Computed values

Within r²SCAN+rVV10, tetragonal Pb2PoSe [P4/mmm] is found to have a ΔH_f of -0.44 eV atom⁻¹.
Within r²SCAN, Cs2NaSb [P63/mmc] is found to have a ΔH_f of -0.56 eV atom⁻¹.
Within PBEsol, tetragonal GeHMoSc [I4/mmm] is found to have a ΔH_f of -0.52 eV atom⁻¹.
Within r²SCAN, trigonal H2NZr2 [P-3m1] is found to have a ΔH_f of -1.16 eV atom⁻¹.
Within r²SCAN+D4, trigonal SeTe [P3221] is found to have a ΔH_f of -0.01 eV atom⁻¹.
tetragonal yttrium dicarbide was studied in r²SCAN, where its ΔH_f equals -0.35 eV atom⁻¹. Experiment gives it a formation enthalpy of -90.9 kJ/mol (give or take 0.059, at 298 K, by Knudsen effusion mass spectrometry).
cubic In3S4 [Fd-3m] was studied in r²SCAN+rVV10, where its ΔH_f equals -0.68 eV atom⁻¹.
BaW2P2 [P-6m2] was studied in r²SCAN, where its ΔH_f equals -0.59 eV atom⁻¹.
tetragonal AlNaSn [P4/nmm] was studied in r²SCAN, where its ΔH_f equals -0.18 eV atom⁻¹.
Li2GeWO6 [R3] was studied in HSE06, where its ΔH_f equals -2.03 eV atom⁻¹.
half-Heusler titanium cobalt antimonide was studied in r²SCAN, where its ΔH_f equals -0.66 eV atom⁻¹.
hexagonal Au5Li [P-62m] was studied in r²SCAN, where its ΔH_f equals -0.22 eV atom⁻¹.
LiTi3P4 [R-3m] was studied in r²SCAN, where its ΔH_f equals -1.05 eV atom⁻¹.
Within r²SCAN+rVV10, tetragonal AlCuP4Sn2 [I-42m] is found to have a ΔH_f of -0.27 eV atom⁻¹.
tetragonal SiYZr [P4/nmm] was studied in r²SCAN, where its ΔH_f equals -0.72 eV atom⁻¹.
hexagonal C2MgSTi4 [P-6m2] was studied in r²SCAN, where its ΔH_f equals -0.97 eV atom⁻¹.
orthorhombic CaGaLi [Pnma] was studied in r²SCAN, where its ΔH_f equals -0.33 eV atom⁻¹.
hexagonal GaLa3 [P63/mmc] was studied in r²SCAN, where its ΔH_f equals -0.34 eV atom⁻¹.
orthorhombic PbSe4Tm2 [Pnma] was studied in r²SCAN+rVV10, where its ΔH_f equals -1.75 eV atom⁻¹.
Within r²SCAN+rVV10, orthorhombic AsCsPb [Imm2] is found to have a ΔH_f of -0.43 eV atom⁻¹.
Within PBEsol, V2ReAl2Si4 [C222] is found to have a ΔH_f of -0.48 eV atom⁻¹.
ScHfAl [P63/mmc] was studied in r²SCAN, where its ΔH_f equals -0.30 eV atom⁻¹.
monoclinic Cl3Ge2La3 [C2/m] was studied in r²SCAN+rVV10, where its ΔH_f equals -1.91 eV atom⁻¹.
Within HSE06+D3, orthorhombic ordered SnSe0.5S0.5 [Pmc21] is found to have a ΔH_f of -0.52 eV atom⁻¹.
Within r²SCAN+rVV10, LiBeBr3 [P42/mnm] is found to have a ΔH_f of -1.36 eV atom⁻¹.
Within r²SCAN, cubic Mg2RhSb [Fm-3m] is found to have a ΔH_f of -0.22 eV atom⁻¹.
tetragonal AlI2Pd5 [I4/mmm] was studied in r²SCAN+rVV10, where its ΔH_f equals -0.43 eV atom⁻¹.
rhombohedral AgVO3 (silver metavanadate) [R-3] was studied in r²SCAN, where its ΔH_f equals -1.83 eV atom⁻¹.
Within r²SCAN, Ba2CuRhN2 [C2/c] is found to have a ΔH_f of -0.43 eV atom⁻¹.
Within r²SCAN+rVV10, rhombohedral AsInTe3 [R3m] is found to have a ΔH_f of -0.18 eV atom⁻¹.
rhombohedral Ir3MgSi7 [R-3c] was studied in r²SCAN, where its ΔH_f equals -0.53 eV atom⁻¹.
rhombohedral Cu6Y2Zn11 [R-3m] was studied in r²SCAN, where its ΔH_f equals -0.25 eV atom⁻¹.